Computed values

SnGeSb4Se4Te4 (Cm)
functional: rVV10
cell volume per atom: 31 Å3/atom

In2TeSe (R3m), 2D sheet, N = 2 layers
functional: PBE+D3(BJ)
energy of cleavage: 0.3 J/m2

c-elemental silicon
functional: GFN1-xTB (tight binding)
cell volume per atom: 22 Å3/atom
experiment: volume = 20.02 Å³/atom (298 K, diffraction)

WC-type molybdenum monophosphide, (11-20) surface, 8.1 Å thick
functional: RPBE
work function Φ: 4.2 eV

ilmenite cadmium metastannate
functional: DFT (LDA)
unit-cell edge length a: 5.438 Å
c lattice constant: 14.73 Å
crystal density: 7.370 g/cc
average distance from each atom to its closest neighbor: 2.072 Å
separation of the closest pair of atoms: 2.041 Å
experiment: a = 5.454, c = 14.968 Å (ilmenite); CdSnO3 (perovskite type, Pnma): density = 7.615 g/cm³ (X-ray cell volume)

manganese monotelluride (P63/mmc)
functional: DFT (LDA)
density of states within about 0.4 eV of the Fermi energy: 1.245 states/eV per atom
spin polarisation near the Fermi level: -20.32 %
largest single-site spin moment (m_max): 1.606 Bohr magnetons
experiment: MnTe (NiAs type, P63/mmc): ordered moment = 5 μB (for Mn)

MoSeTe (C2/m)
functional: PBE+D3(BJ)
unit-cell edge length a: 27.18 Å
unit-cell parameter b: 3.389 Å
c lattice constant: 5.853 Å
crystal density: 7.597 g/cc
average distance from each atom to its closest neighbor: 2.589 Å
conventional unit-cell parameter β: 101.1 °

In2CS (R3m), (11-20) surface, 7.7 Å thick
functional: PET-OMat-S (machine-learned potential)
surface energy σ: 0.7 J/m2

Sn4S6TeSe (Pm)
functional: PBE+D3(BJ)
crystal density: 4.985 g/cc
average distance from each atom to its closest neighbor: 2.625 Å
unit-cell edge length a: 6.496 Å
unit-cell parameter b: 3.703 Å
c lattice constant: 12.10 Å
conventional unit-cell parameter β: 90.26 °

L12 YIn3, neutral vacancy on the In sublattice (VIn), in the indium-rich limit, using a cell of 32 atoms
functional: DFT (PBE)
remark: doubtful
energy of formation: 1.0 eV

SnSSe (P63mc), sheet, 4 layers
functional: PBEsol+D3
remark: doubtful
ionization potential (IP): 6.3 eV

AlBN2 (Cm), (010) surface, 5.3 Å thick
functional: DFT (r2SCAN)
average distance from each atom to its closest neighbor: 1.523 Å
height difference between the highest and lowest nuclei in the film: 5.721 Å
separation of the closest pair of atoms: 1.334 Å

strontium manganese trioxide (I4/mcm)
functional: DFT (PBEsol)
unit-cell edge length a: 5.336 Å
c lattice constant: 7.549 Å

dinickel orthosilicate (Fd-3m), Bi-on-Si substitution (BiSi), substitution level 1/4
functional: DFT (PBEsol)
unit-cell edge length a: 8.212 Å
average of the 4 shortest interatomic distances from the doping site: 2.124 Å
relative change in volume per atom: 7.308 %

iron sesquioxide (R-3c), neutral vacancy on the O sublattice (VO), in the oxygen-rich limit, using a cell of 40 atoms
functional: rSCAN
remark: doubtful: it includes the strain energy of another functional's geometry
energy of formation: 4.1 eV

magnesium monoxide, slab model of the (110) surface, thickness ≈ 12 Å, Co substituted for the outermost Mg
functional: DFT (PBEsol)
average distance from each atom to its closest neighbor: 2.056 Å
thickness between the outermost atoms: 10.31 Å
shortest interatomic distance between a substituted site and the remainder of the film: 2.029 Å

GaAl4P3As2 (Imm2), (100) surface, 4.0 Å thick
functional: PBE0@PBE
ionization potential (IP): 6.6 eV

sodium thallide, slab model of the (001) surface, thickness ≈ 8 Å, Rb substituted for the outermost Na
functional: DFT (PBEsol)
average distance from each atom to its closest neighbor: 3.350 Å
thickness between the outermost atoms: 7.849 Å
shortest interatomic distance between a substituted site and the remainder of the film: 3.916 Å

ScGe2SbSe5, 2D sheet
functional: BLYP
remark: doubtful
electron affinity χ: 5.2 eV

In5P2AsSb2 (R3m)
functional: MACE-MPA-0+D3(BJ) (machine-learned potential)
remark: without LO-TO splitting
highest Γ-point phonon frequency: 321 cm-1

fluorite calcium difluoride, (111) surface, 9.4 Å thick
functional: DFT (PBE)
surface energy σ: 0.4 J/m2
experiment: surface energy = 0.45 J/m² (fluorite, single crystal, (111) face, cleavage)

Pb2MoWO8 (I-4), neutral H interstitial (H_i), 24-atom host supercell, chemical potentials taken from the elemental phases
functional: DFT (PBEsol)
energy of formation: 0.9 eV

Zn16Ga2Se3S6Te9 (P1), dopants close together
functional: DFT (PBEsol)
remark: doubtful
pair interaction energy (negative = attractive): -0.574 eV

BiSb5Te9 (Cm), sheet, 1 layer
functional: rev-vdW-DF2
hole effective mass m_h* harmonically averaged over directions: 0.508 m_0